Compound, Symmetry, System, Functional, Result, measured
L12 Ni3Ge, Pm-3m, under uniaxial strain of +0.8% in the [111] direction, PBE, "Fermi-surface average of v_F 1.577 10⁵ m/s; strain energy E_s 0.556 meV per atom; uniaxial stress (+ tensile, − compressive) 2.069 GPa", -
AuIn2, Fm-3m, -, r²SCAN, density of electronic states g(E) within roughly 0.2 eV on either side of the Fermi level 0.328 states/eV per atom; Fermi-surface average of v_F 12.17 10⁵ m/s, -
HfNiGe, F-43m, in the unit cell of HfNiSn, SCAN, theoretical E_g 0.6 eV, -
zincblende zinc sulfide, F-43m, (001) in-plane biaxial strain of -1.5%, PET-OMat-S (machine-learned potential), "direction-averaged lattice contribution to the thermal conductivity at 300 K 38.10 W m⁻¹ K⁻¹; κ_L (⊥ c, 300 K) 36.93 W m⁻¹ K⁻¹; κ_L,c(300 K) 40.46 W m⁻¹ K⁻¹; mean phonon thermal conductivity κ_ph at 300 K, excluding phonon-isotope scattering 43.31 W m⁻¹ K⁻¹", "unstrained ZnS (F-43m): thermal conductivity = 27 W/(m K) (300 K); unstrained ZnS (cubic, F-43m): thermal conductivity = 0.27 W/(cm K) (300 K)"
WMoC, P3m1, -, PBEsol, "lowest zone-center optical phonon frequency (negative if imaginary) 169.3 cm-1; basal-plane resistivity due to electron-phonon scattering at 300 K 14.71 micro-ohm cm; ρ_c (phonon-limited, 300 K) 8.644 micro-ohm cm; λ 0.491; electron mean free path (EMFP) at 300 K 6.670 nm", -
AlB2N2P, P3m1, (0001) in-plane biaxial strain of -0.75%, PET-OMat-S (machine-learned potential), strain energy E_s 1.637 meV per atom; half-trace of the in-plane stress tensor (compression negative) -2.905 GPa, -
BaScGeH, P3m1, on the lattice of BaAlGeH, B3LYP, theoretical E_g 2.0 eV, -
ordered Cd0.5Hg0.5Se, P-4m2, -, PBEsol, K_0 52 GPa, -